{"compound": "Ag1 Au1 In2", "space_group": "Pmc21, No. 26", "system": "1/1 SL", "method": "LDA", "D(E) averaged from about 0.4 eV below to about 0.4 eV above EF [states/eV per atom]": 0.330}
{"compound": "C2 V1 W1", "space_group": "Imm2, No. 44", "method": "rev-vdW-DF2", "calculated band-gap energy [eV]": 0.00}
{"compound": "cubic LaAlO3", "method": "PBEsol", "V/N [Å³ per atom]": 10.7, "measured": "volume 11.11 Å³/atom (diffraction)"}
{"compound": "Cr1 Mn1", "space_group": "P4/nmm, No. 129", "system": "4/4 SL", "method": "PBEsol", "calculated band-gap energy [eV]": 0.00}
{"compound": "Ga1 O4 V1", "space_group": "P2/c, No. 13", "method": "r2SCAN", "V/N [Å³ per atom]": 9.7}
{"compound": "Hf1 Te2", "space_group": "P63mc, No. 186", "method": "SOGGA", "D(E) averaged from about 0.4 eV below to about 0.4 eV above EF [states/eV per atom]": 0.327}
{"compound": "LaPdAlGa", "space_group": "C2/m", "system": "2 + 2 superlattice", "method": "PET-MAD-S 1.6 (machine-learned potential)", "Voigt–Reuss–Hill shear modulus [GPa]": 24.72, "E_Hill [GPa]": 66.56, "Poisson's ratio (Voigt–Reuss–Hill average)": 0.347, "polycrystalline P-wave velocity [km/s]": 4.001, "S-wave velocity of the polycrystalline material [km/s]": 1.939, "elastic Debye temperature θD [K]": 232.9}
{"compound": "Co3 Ge1 Nb2", "space_group": "P63/mmc, No. 194", "method": "r2SCAN", "V/N [Å³ per atom]": 12.9}